At the r2SCAN level, HfZr4O10 (I4/m, tetragonal) ((100)-plane biaxial strain: +1.5%) shows a cell volume per atom of 11.2 A^3/atom.
According to LDA, SnF2 (tin(II) fluoride) (Fm-3m, cubic) has a cell volume per atom of 15.6 A^3/atom. In experiments on SnF2 (P212121), the volume is 18.11 Å³/atom (diffraction).
At the PBE level, AuBe5-type HfNi5 shows a cell volume per atom of 12.4 A^3/atom.
According to PBE+D3(BJ), SnPtSe4 (C2/m, monoclinic) has a cell volume per atom of 22.9 A^3/atom.
At the PBE level, Ta2CoC2 (P4/mnc, tetragonal) shows a cell volume per atom of 10.6 A^3/atom.
At the SevenNet-0 (machine-learned potential) level, La2RuSbO6 (Fm-3m, cubic) shows a cell volume per atom of 14.1 A^3/atom.
According to r2SCAN+rVV10, Pb2SrF6 (I4/mmm, tetragonal) has a cell volume per atom of 17.1 A^3/atom.
According to PET-OMat-S (machine-learned potential), VFeCoGe (F-43m, cubic) (uniaxially strained by -2.25% along [111]) has a cell volume per atom of 11.8 A^3/atom.
According to PBE, Ni2VSb (Fm-3m, cubic) has a cell volume per atom of 14.0 A^3/atom.
At the PBE level, ScInO3 (R32, rhombohedral) ((0001)-plane biaxial strain: +1%) shows a cell volume per atom of 12.9 A^3/atom.
According to PBE, Ga3AlAs4 (Amm2, orthorhombic) (at 4 GPa) has a cell volume per atom of 22.6 A^3/atom.
At the r2SCAN level, IrPtGe2 (Pmn21, orthorhombic) (at 3 GPa) shows a cell volume per atom of 15.7 A^3/atom.
According to PBE, InGa7PAs7 (Cm, monoclinic) has a cell volume per atom of 24.1 A^3/atom.
At the PET-OMat-S+D3(BJ) (machine-learned potential) level, Bi2Ru2O7 (Fd-3m) (+1% biaxial strain in the (001) plane) shows a cell volume per atom of 12.6 A^3/atom.
At the PBE+U level, Bi2Mn4O11 (C2/m, monoclinic) shows a cell volume per atom of 11.5 A^3/atom.
According to PBE, AgAl (R-3m) has a cell volume per atom of 17.1 A^3/atom.
At the rev-vdW-DF2 level, CdSiAsI (P3m1, trigonal) shows a cell volume per atom of 31.4 A^3/atom.
At the PBE level, Ba2ScNbO6 (P4/mmm, tetragonal) shows a cell volume per atom of 14.3 A^3/atom.
At the LDA level, Bi2Te3 (bismuth(III) telluride) (R-3m, rhombohedral) ((0001)-plane biaxial strain: -1.6%) shows a cell volume per atom of 32.7 A^3/atom. When unstrained Bi2Te3 (R-3m) is measured, the volume is 33.95 Å³/atom (diffraction).
According to PET-MAD-S 1.6 (machine-learned potential), Na3LiNb4O12 (C2, monoclinic) ((001)-plane biaxial strain: +1.5%) has a cell volume per atom of 13.7 A^3/atom.
According to PBE, Tl6Sb5Bi (P-4m2, tetragonal) (uniaxially strained by -3% along [100]) has a cell volume per atom of 39.5 A^3/atom.
At the r2SCAN level, Mg2GeSiO6 (Cc) (+2.4% uniaxial strain along [010]) shows a cell volume per atom of 11.4 A^3/atom.
According to PBEsol, Mg2Cd3O5 (R3m, rhombohedral) has a cell volume per atom of 14.5 A^3/atom.
According to PET-MAD-S 1.6+D3(BJ) (machine-learned potential), Cs2TaNbO6 (Pmm2, orthorhombic) ((001)-plane biaxial strain: -2.4%) has a cell volume per atom of 17.5 A^3/atom.
At the optB88-vdW level, Pb11Bi (Pmm2) (-1.6% uniaxial strain along [001]) shows a cell volume per atom of 33.3 A^3/atom.
According to rev-vdW-DF2, Pd2TeSe3 (Pc) has a cell volume per atom of 21.4 A^3/atom.
According to r2SCAN, Ag2CO3 (C2/m) (at 2.5 GPa) has a cell volume per atom of 12.2 A^3/atom. When Ag2CO3 (P21/m) at ambient pressure is measured, the volume is 12.57 Å³/atom (diffraction).
At the PET-OMat-S (machine-learned potential) level, Ir2GeSi2 (I4/mmm) shows a cell volume per atom of 16.3 A^3/atom.
According to PET-OMat-S (machine-learned potential), TaMoN2 (Imm2, orthorhombic) has a cell volume per atom of 10.6 A^3/atom.
At the PBEsol level, W (wolfram) (Im-3m, cubic) ((001)-plane biaxial strain: -2%) shows a cell volume per atom of 15.4 A^3/atom. In the lab, unstrained W (Im-3m) shows a volume of 15.85 Å³/atom (298 K, diffraction).
At the PBE level, CsO (caesium peroxide) (Immm, orthorhombic) shows a cell volume per atom of 27.4 A^3/atom. As measured, it has a volume of 26.11 Å³/atom (diffraction).
At the PET-OMAD-S (machine-learned potential) level, SiGe3O8 (C2, monoclinic) (uniaxially strained by +2% along [010]) shows a cell volume per atom of 14.9 A^3/atom.